Calculated properties

Calculations on K₃OI (space group No. 194) with DFT-PBE yield an average volume per atom of 35.1 Å^3/atom. In experiments on K3OI (Pm-3m), the volume is 29.49 Å³/atom (diffraction).
With DFT-PBE, we obtain for Cs₂SrSn₄ (space group No. 186) an average volume per atom of 40.8 Å^3/atom.
Calculations on TlYF₆ (space group No. 38) with DFT-HSE06 yield an average volume per atom of 12.0 Å^3/atom.
Calculations on V₄Os₂BeGe (space group No. 6) with DFT-r2SCAN yield an average volume per atom of 12.8 Å^3/atom.